hybrid DFT (HSE06) predicts that CaPd4P2 (P42/mnm) (remark: doubtful: it includes the strain energy of another functional's geometry) has an energy of formation of -0.86 eV/atom.
vdW-DF2 gives a two-dimensional structure of Nb$_3$WSe$_8$ (Cm) (layer count 1) (remark: doubtful: it includes the strain energy of another functional's geometry) an energy of formation of -0.53 eV/atom.
DFT (r2SCAN) predicts that BaZnIn (C2/m) (remark: doubtful: it includes the strain energy of another functional's geometry) has an energy of formation of -0.40 eV/atom.
PET-OMAD-S (machine-learned potential) predicts that L12 ScRh$_3$ has an energy of formation of -0.60 eV/atom. In the lab, it shows a formation enthalpy of -206.8 kJ/mol (powder, direct synthesis calorimetry).